Computed values

With CHGNet 0.3.0 (machine-learned potential), we obtain for CoRh₂CuAl₈ in Cmmm (under biaxial strain of -1% in the (100) plane) a volume of 15.9 Å³ per atom.
Calculations on GeSc₂Se₂Te₂ in Imm2 (4 GPa) with MACE-MPA-0 (machine-learned potential) yield a volume of 24.8 Å³ per atom.
Calculations on TiOTe in P3m1 with r2SCAN+rVV10 yield a volume of 18.5 Å³ per atom.
Calculations on BaAu4As2 in R-3m with MACE-MPA-0 (machine-learned potential) yield a volume of 22.7 Å³ per atom.
Calculations on Sc₄AlGaN₆ in P4/nmm (under biaxial strain of +1.5% in the (100) plane) with PET-OMAD-S (machine-learned potential) yield a volume of 10.7 Å³ per atom.
Calculations on In₅Ga₂Sb₇ in R3m with GGA-PBE yield a volume of 35.0 Å³ per atom.
Calculations on Mn₃TeO₆ in R3̄ (under biaxial strain of -0.75% in the (112̄0) plane) with PET-OMat-S (machine-learned potential) (remark: not the ground state) yield a volume of 12.6 Å³ per atom. When unstrained Mn3TeO6 (R-3) is measured, the volume is 12.11 Å³/atom (293 K, diffraction).
With MACE-MPA-0 (machine-learned potential), we obtain for KFe₂As₂ in I4/mmm (-3% [110] uniaxial strain) a volume of 19.7 Å³ per atom.
With WC, we obtain for ScMg₂Se₃F in P6̄m2 (under biaxial strain of +1.5% in the (0001) plane) a volume of 18.7 Å³ per atom.
Calculations on W₂Co₂CS in Pmn2₁ with GGA-PBE yield a volume of 11.6 Å³ per atom.
With GGA-PBE, we obtain for wurtzite BN (under biaxial strain of +1.6% in the (112̄0) plane) a volume of 6.1 Å³ per atom. Experimentally, unstrained BN (F-43m) has a volume of 5.91 Å³/atom (diffraction).
Calculations on TaNiAl₂ in I4̄m2 (+1% [110] uniaxial strain) with DFT-LDA yield a volume of 14.0 Å³ per atom.
With GGA-PBE, we obtain for NiGaAs in F4̄3m a volume of 16.1 Å³ per atom.
With SevenNet-0 (machine-learned potential), we obtain for Pb₂SnTiSe₆ in Pmm2 a volume of 30.1 Å³ per atom.
With rev-vdW-DF2, we obtain for Ru₂CoSn in Fm3̄m a volume of 14.5 Å³ per atom.
With PET-OMAD-S+D3(BJ) (machine-learned potential), we obtain for ordered In₀.₂₅Ga₀.₂₅Al₀.₅N in P4̄2m a volume of 11.6 Å³ per atom.
Calculations on CuBiO₂ in P4mm with PBE+D3(BJ) yield a volume of 14.1 Å³ per atom.
Calculations on InTe-II with GGA-PBEsol yield a volume of 29.1 Å³ per atom. Experimentally, it has a volume of 29.22 Å³/atom (diffraction).
Calculations on ordered In₀.₇₅Al₀.₂₅N in C2/m with PET-MAD-S 1.6+D3(BJ) (machine-learned potential) yield a volume of 11.4 Å³ per atom.
Calculations on ordered Na₀.₅Li₀.₅Se in P6₃/mmc with PET-OMAD-S+D3(BJ) (machine-learned potential) yield a volume of 20.2 Å³ per atom.
Calculations on Ga₃Pb₂S₂ in R3̄m with GGA-PBEsol yield a volume of 21.8 Å³ per atom.
Calculations on S in P3₁21 (1.5 GPa) with PBE+D3 yield a volume of 22.6 Å³ per atom. When S (Fddd) at ambient pressure is measured, the volume is 25.76 Å³/atom (298 K, diffraction).
With GGA-PBE, we obtain for rutile MgF₂ a volume of 11.4 Å³ per atom. Experimentally, it has a volume of 10.73 Å³/atom (diffraction).
Calculations on LiF (6 GPa) with PBE+D4 yield a volume of 7.8 Å³ per atom. Measurements on LiF (Fm-3m) at ambient pressure find a volume of 8.17 Å³/atom (diffraction).